Highest zone-center phonon (calculated without LO-TO splitting): calculated and measured

Ni2SiO4 (Fd-3m)
- calculated, rigid-ion Morse (force field): 891.9 cm⁻¹
- calculated, SevenNet-0 (machine-learned potential): 781 cm⁻¹
- calculated, DFT-PBEsol: 793.1 cm⁻¹
- calculated, DFT-r2SCAN: 832.4 cm⁻¹
- calculated, DFT-HSE06: 845.3 cm⁻¹
- expt.: 849 cm⁻¹ (spinel, Raman)
- expt.: 848 cm⁻¹ (Raman)

spinel ZnFe2O4
- calculated, DFT (LDA): 711 cm⁻¹
- calculated, DFT-PBE: 590 cm⁻¹
- calculated, PBE0: 681 cm⁻¹
- calculated, DFT-PBEsol: 693 cm⁻¹
- calculated, DFT-r2SCAN: 651 cm⁻¹
- expt.: 647 cm⁻¹ (spinel, 300 K, Raman spectroscopy)

delafossite AgFeO2 (R-3m)
- calculated, r2SCAN+U: 633 cm⁻¹
- expt.: 645 cm⁻¹ (3R delafossite, single crystal, 300 K, Raman spectroscopy)

kawazulite (Bi2Te2Se)
- calculated, PET-MAD-S 1.6+D3(BJ) (machine-learned potential): 150.4 cm⁻¹
- calculated, rev-vdW-DF2: 146.3 cm⁻¹
- calculated, DFT (LDA): 151.2 cm⁻¹
- calculated, r2SCAN+rVV10: 155 cm⁻¹
- calculated, rVV10: 141.8 cm⁻¹
- expt.: 154.6 cm⁻¹ (ordered tetradymite, quintuple layers Te-Bi-Se-Bi-Te, single crystal, 10 K, Raman scattering)
- expt.: 157.7 cm⁻¹ (8 K, Raman scattering)
- expt.: 155 cm⁻¹ (at 10 K, by Raman scattering, on a single crystal)